First-principles data

InBNP [P3m1]
functional: PBEsol0
theoretical energy gap: 1.42 eV

triclinic AsPO2F6 [P-1, #2], pressurized to 4 GPa
functional: r2SCAN+rVV10
theoretical energy gap: 5.85 eV

CuNiGe3O8 [Cm]
functional: revPBE0
theoretical energy gap: 4.34 eV

tetragonal SmIr2Ge2 [I4/mmm, #139]
functional: HSEsol
theoretical energy gap: 0.00 eV

triclinic BiSb5O8S [P1, #1]
functional: hybrid DFT (HSE06)
theoretical energy gap: 2.56 eV

MgGeN2 [R-3m]
functional: RS-DDH+SOC
theoretical energy gap: 1.50 eV
experiment: MgGeN2 (Pna21): band gap = 4.28 eV (film, optical transmittance)

TlGa3Te4S4 [P1]
functional: DFT (r2SCAN)
theoretical energy gap: 0.20 eV

LaHfN2I [P21/m], at 2 GPa
functional: optB88-vdW
theoretical energy gap: 1.91 eV